Task: estimate the DFT-PBEsol result for Ru2Co2NiSi10 (Cm) (biaxial ε∥ = +2%, (001) plane).
Answer: lattice constant a 12.03 Å, lattice constant b 5.910 Å, lattice parameter c 8.266 Å, mass per unit volume 5.356 g cm⁻³, mean nearest-neighbour (NN) spacing 2.332 Å and shortest center-to-vertex distance in the Co coordination polyhedron 2.312 Å

Task: estimate the DFT (r2SCAN) result for CoGeO3 (C2/c) (no spin).
Answer: lattice constant a 9.482 Å, lattice constant b 8.639 Å, lattice parameter c 5.079 Å and mass per unit volume 5.811 g cm⁻³
Experimentally, CoGeO3 (monoclinic pyroxene, C2/c) has a = 9.662, b = 8.993, c = 5.17 Å (300 K, powder XRD, on the paper's own axes).

Task: estimate the DFT-PBE result for SnGe (Pmm2).
Answer: lattice constant a 4.384 Å, lattice constant b 4.391 Å, lattice parameter c 12.44 Å, mass per unit volume 5.307 g cm⁻³, mean nearest-neighbour (NN) spacing 2.659 Å and shortest center-to-vertex distance in the Sn coordination polyhedron 2.684 Å

Task: estimate the DFT-PBEsol result for TiMoN2 (Pmm2) (+2% biaxial strain in the (100) plane).
Answer: lattice constant a 2.734 Å, lattice constant b 2.902 Å, lattice parameter c 5.008 Å, mass per unit volume 7.181 g cm⁻³, mean nearest-neighbour (NN) spacing 2.149 Å and shortest center-to-vertex distance in the N coordination polyhedron 2.146 Å

Q: What does DFT-PBEsol give for Sc2InAl2N5 (Immm) (P = 6 GPa)?
A: The lattice constant a is 3.063 Å, the lattice constant b is 4.380 Å, the lattice parameter c is 15.21 Å, the mass per unit volume is 5.350 g cm⁻³, the mean nearest-neighbour (NN) spacing is 2.102 Å and the shortest center-to-vertex distance in the N coordination polyhedron is 2.058 Å.

Task: estimate the DFT-PBE result for ordered Ba0.5Sr0.5Pt5 (P6/mmm) (biaxial ε∥ = -1%, (0001) plane).
Answer: lattice constant a 5.482 Å, lattice parameter c 8.834 Å, mass per unit volume 15.71 g cm⁻³, mean nearest-neighbour (NN) spacing 2.787 Å, shortest center-to-vertex distance in the Ba coordination polyhedron 3.165 Å and longest center-to-vertex distance in the Ba coordination polyhedron 3.527 Å

Q: What does DFT-PBEsol give for copper antimony disulfide (Pnma) (uniaxial [001] strain of -0.5%)?
A: The lattice constant a is 6.017 Å, the lattice constant b is 3.773 Å, the lattice parameter c is 14.07 Å, the mass per unit volume is 5.187 g cm⁻³, the mean nearest-neighbour (NN) spacing is 2.321 Å and the shortest center-to-vertex distance in the Cu coordination polyhedron is 2.257 Å.
In the lab, CuSbS2 (orthorhombic chalcostibite, Pnma) shows a = 6.021, b = 3.802, c = 14.501 Å (powder XRD, on the paper's own axes). In the lab, unstrained CuSbS2 (chalcostibite, Pnma) shows a density of 5.01 g/cm³ (calculated from X-ray cell).

Task: estimate the DFT-PBEsol result for BST50 (Amm2) (uniaxial [001] strain of -4.5%).
Answer: lattice constant a 7.961 Å, lattice constant b 5.625 Å, lattice parameter c 5.354 Å, mass per unit volume 5.772 g cm⁻³, mean nearest-neighbour (NN) spacing 2.097 Å and shortest center-to-vertex distance in the O coordination polyhedron 1.940 Å

Q: What does DFT-PBEsol give for YVAl6 (Fmm2)?
A: The lattice constant a is 5.638 Å, the lattice constant b is 5.639 Å, the lattice parameter c is 16.80 Å, the mass per unit volume is 3.752 g cm⁻³ and the mean nearest-neighbour (NN) spacing is 2.749 Å.

Q: What does DFT-PBEsol give for BaSnO2S (P4/mmm)?
A: The lattice constant a is 4.238 Å, the lattice parameter c is 4.968 Å, the mass per unit volume is 5.957 g cm⁻³, the mean nearest-neighbour (NN) spacing is 2.368 Å, the shortest center-to-vertex distance in the Ba coordination polyhedron is 2.997 Å and the longest center-to-vertex distance in the Ba coordination polyhedron is 3.265 Å.

Task: estimate the DFT (r2SCAN) result for Zn2SnSiO6 (R3) (biaxial ε∥ = +1.2%, (0001) plane).
Answer: lattice constant a 5.122 Å, lattice parameter c 13.60 Å, mass per unit volume 6.024 g cm⁻³, mean nearest-neighbour (NN) spacing 1.879 Å, shortest center-to-vertex distance in the Sn coordination polyhedron 2.041 Å and longest center-to-vertex distance in the Sn coordination polyhedron 2.098 Å

Task: estimate the DFT-PBEsol result for Al2NP (R3m) (-3% biaxial strain in the (0001) plane).
Answer: lattice constant a 3.342 Å, lattice parameter c 17.77 Å, mass per unit volume 2.867 g cm⁻³, mean nearest-neighbour (NN) spacing 2.011 Å, shortest center-to-vertex distance in the Al coordination polyhedron 1.897 Å and longest center-to-vertex distance in the Al coordination polyhedron 2.000 Å

Task: estimate the r2SCAN+rVV10 result for AuO2 (Fmmm) (+3% biaxial strain in the (001) plane).
Answer: lattice constant a 3.121 Å, lattice constant b 6.714 Å, lattice parameter c 9.195 Å, mass per unit volume 7.892 g cm⁻³, mean nearest-neighbour (NN) spacing 1.975 Å and shortest center-to-vertex distance in the O coordination polyhedron 1.975 Å

Task: estimate the DFT-PBEsol result for ordered In0.6Ga0.4Sb (R3m) (biaxial ε∥ = -0.75%, (0001) plane).
Answer: lattice constant a 4.463 Å, lattice parameter c 55.44 Å, mass per unit volume 5.692 g cm⁻³, mean nearest-neighbour (NN) spacing 2.711 Å, shortest center-to-vertex distance in the In coordination polyhedron 2.776 Å and longest center-to-vertex distance in the In coordination polyhedron 2.819 Å

Q: What does DFT-PBEsol give for Cu6Ir3Pt (P-6m2) (P = 8 GPa)?
A: The lattice constant a is 2.625 Å, the lattice parameter c is 20.97 Å, the mass per unit volume is 15.31 g cm⁻³, the mean nearest-neighbour (NN) spacing is 2.533 Å, the shortest center-to-vertex distance in the Cu coordination polyhedron is 2.480 Å and the longest center-to-vertex distance in the Cu coordination polyhedron is 2.625 Å.

Task: estimate the DFT-PBE result for AsAlO3 (R3m) (at 3 GPa).
Answer: lattice constant a 5.325 Å, lattice parameter c 6.930 Å, mass per unit volume 4.388 g cm⁻³, mean nearest-neighbour (NN) spacing 1.851 Å, shortest center-to-vertex distance in the O coordination polyhedron 1.848 Å and longest center-to-vertex distance in the O coordination polyhedron 2.044 Å

Q: What does DFT-PBE give for InAlPSb (P3m1)?
A: The lattice constant a is 4.301 Å, the lattice parameter c is 7.049 Å, the mass per unit volume is 4.331 g cm⁻³ and the mean nearest-neighbour (NN) spacing is 2.516 Å.

Task: estimate the DFT (LDA) result for Li2TaNbO6 (R-3).
Answer: lattice constant a 5.108 Å, lattice parameter c 13.66 Å, mass per unit volume 6.194 g cm⁻³ and mean nearest-neighbour (NN) spacing 1.956 Å

Task: estimate the DFT (LDA) result for indium arsenide (uniaxial [111] strain of +1.5%).
Answer: lattice constant a 6.043 Å, mass per unit volume 5.712 g cm⁻³, mean nearest-neighbour (NN) spacing 2.613 Å, shortest center-to-vertex distance in the In coordination polyhedron 2.613 Å, longest center-to-vertex distance in the In coordination polyhedron 2.627 Å and mean ε_trans -0.360 %
When unstrained InAs (cubic, F-43m) is measured, the density is 5.667 g/cm³ (300 K). When unstrained InAs (zincblende, F-43m) is measured, a = 6.058 Å (300 K).

Task: estimate the DFT-PBEsol result for ordered NbAs0.25P0.75 (Pmm2) (uniaxial [010] strain of -0.75%).
Answer: lattice constant a 3.346 Å, lattice constant b 3.332 Å, lattice parameter c 11.40 Å, mass per unit volume 7.045 g cm⁻³, mean nearest-neighbour (NN) spacing 2.526 Å and shortest center-to-vertex distance in the P coordination polyhedron 2.512 Å

Q: What does DFT-PBEsol give for BiGaO3 (R3c)?
A: The lattice constant a is 5.525 Å, the lattice parameter c is 13.67 Å, the mass per unit volume is 9.006 g cm⁻³, the mean nearest-neighbour (NN) spacing is 2.015 Å, the shortest center-to-vertex distance in the Bi coordination polyhedron is 2.312 Å and the longest center-to-vertex distance in the Bi coordination polyhedron is 2.467 Å.

Task: estimate the DFT-PBE result for PbSnPBi (R3m) (at 1 GPa).
Answer: lattice constant a 4.849 Å, lattice parameter c 19.82 Å, mass per unit volume 6.984 g cm⁻³, mean nearest-neighbour (NN) spacing 2.793 Å, shortest center-to-vertex distance in the Sn coordination polyhedron 2.810 Å and longest center-to-vertex distance in the Sn coordination polyhedron 3.018 Å

Q: What does DFT-PBE give for ordered Ge1.5Si1.5N4 (Cc)?
A: The lattice constant a is 8.053 Å, the lattice constant b is 13.91 Å, the lattice parameter c is 5.831 Å, the mass per unit volume is 4.213 g cm⁻³, the mean nearest-neighbour (NN) spacing is 1.772 Å and the interaxial angle β in the conventional cell is 90.83 degrees.

Task: estimate the DFT-PBEsol result for TaNbMo3 (Cm) (-2% uniaxial strain along [010]).
Answer: lattice constant a 10.12 Å, lattice constant b 3.113 Å, lattice parameter c 7.136 Å, mass per unit volume 11.66 g cm⁻³, mean nearest-neighbour (NN) spacing 2.724 Å and shortest center-to-vertex distance in the Ta coordination polyhedron 2.743 Å